Crystal  Symmetry  System  Functional  Result  measured
PoGa2S4  I4/m, no. 87  -  TASK  theoretical smallest direct gap 2.868 eV  -
Sr3AsIBr2  P4/mmm  -  HSE06  theoretical smallest direct gap 2.042 eV; reciprocal of the direction-averaged inverse hole effective mass 0.396 m0; polycrystalline shear modulus in the Voigt-Reuss-Hill approximation 18.65 GPa; VRH Young's modulus 46.20 GPa; elastic stiffness c11 68.45 GPa; elastic stiffness c12 7.64 GPa  -
wurtz-stannite Ag2ZnSiS4  -  +1% biaxial strain in the (001) plane  SCAN+rVV10  theoretical smallest direct gap 1.727 eV  unstrained Ag2ZnSiS4 (Pc): optical gap = 3.28 eV (at an unstated temperature, by diffuse reflectance spectroscopy)
SrBiAgSe3  Cmcm, no. 63  -  HSE06  theoretical smallest direct gap 1.892 eV; reciprocal of the direction-averaged inverse hole effective mass 0.366 m0  -